Calculated properties

| crystal | space group | functional | volume per atom [Å³/atom] | expt. |
|---|---|---|---|---|
| matlockite-type BaBrH | - | GGA-PBE | 25.8 | volume = 25.30 Å³/atom (diffraction) |
| As12Rh2V | #15 | GGA-PBE | 19.0 | - |
| FeGe2LaPt | #119 | MACE-MPA-0 (machine-learned potential) | 18.8 | - |
| S2Se4Zr3 | #164 | rev-vdW-DF2 | 24.2 | - |